| Compound | Space group | Case | Theory | Result | lab value |
|---|---|---|---|---|---|
| MnPtNi6 | P4/mmm, No. 123 | - | PBE | DOS near EF (about ±0.2 eV) 1.483 states/eV per atom; DOS spin polarization near EF -34.44 %; max. atomic spin moment ms 3.072 μ_B | - |
| ordered W0.5Mo0.5S2 | - | 2D form | PBE | length of lattice vector a 3.186 angstrom; lattice constant b 5.520 angstrom; average nearest-neighbor distance 2.414 angstrom; thickness between the outermost atoms 3.135 angstrom | - |
| Ga2AlP3 | P3m1, No. 156 | +3.6% shear, axes [11-20] and [1-100] | PET-OMAD-S (machine-learned potential) | strain energy 4.008 meV per atom; shear stress τ 1.749 GPa | - |
| In3Al2P3As2 | Cm, No. 8 | - | PBEsol | electron effective mass m* 0.08 mₑ | - |
| AgCuAl2 | P2/m, No. 10 | - | PBE | electronic density of states at the Fermi level N(EF) 0.322 states/eV per atom; Fermi-surface average of vF 9.066 10⁵ m/s; Hill-averaged shear modulus GH 29.06 GPa; Hill Young's modulus EH 79.34 GPa; isotropic Poisson ratio (VRH) 0.365; speed of sound (longitudinal, polycrystalline) 4.745 km/s | - |
| In6P5As | Cm, No. 8 | - | r2SCAN | calculated minimum direct band gap 0.670 eV | - |
| Co2FeAl | Cmmm, No. 65 | Cmmm atomic arrangement with 50% mixed pairs | PBE | magnetic moment per atom 1.24 μ_B/atom | Co2FeAl (Fm-3m): saturation moment per atom 1.38 μB |
| Na3LiV2O7 | C2221 | - | r2SCAN | magnetic moment per atom 0.00 μ_B/atom | - |
| CsCl-type VFe | - | ε_biax = -1% in the (001) plane | LDA | magnetic moment per atom 0.35 μ_B/atom | unstrained VFe (Pm-3m): net moment 0.41 μB/atom (roughly) |
| wurtzite zinc monosulfide | P63mc, No. 186 | +3% uniaxial strain parallel to [1-100] | PBE | average volume per atom 20.5 Å³ per atom | unstrained ZnS (P63mc): volume 19.81 Å³/atom (diffraction) |
| NbAg | P4/nmm, No. 129 | ε_biax = +1% in the (001) plane | PBEsol | average volume per atom 17.5 Å³ per atom | - |
| wurtzite indium monophosphide | P63mc, No. 186 | - | GFN1-xTB (tight binding) | Hill-averaged shear modulus GH 24.78 GPa; Hill Young's modulus EH 66.27 GPa; elastic stiffness constant C11 101.7 GPa; elastic stiffness constant C12 53.71 GPa; elastic stiffness constant C13 43.21 GPa; elastic stiffness constant C33 126.8 GPa | InP (F-43m): shear modulus 34.3 GPa (isotropic average of measured elastic constants); InP (zincblende, F-43m): Young's modulus 93.8 GPa (isotropic polycrystal average) |
| HfZrCl8 | P2 | at 4 GPa | PBE+D3(BJ) | length of lattice vector a 5.955 angstrom; lattice constant b 6.881 angstrom; lattice constant c 5.936 angstrom; mass per unit volume 4.000 g/cm^3; average nearest-neighbor distance 2.369 angstrom; shortest Zr–neighbor distance in the first coordination shell 2.303 angstrom | - |
| KScSn2O6 | Amm2, No. 38 | - | PBE | calculated minimum direct band gap 1.690 eV | - |
| ordered AlAs0.5Sb0.5 | R3m, No. 160 | ε_biax = +1% in the (11-20) plane | PBEsol+D3(BJ) | average volume per atom 26.0 Å³ per atom | - |
| W4Ag | Fmmm | +1.2% biaxial strain in the (001) plane | MACE-MPA-0 (machine-learned potential) | strain energy 5.998 meV per atom; half-trace of the in-plane stress tensor (compression negative) 4.817 GPa | - |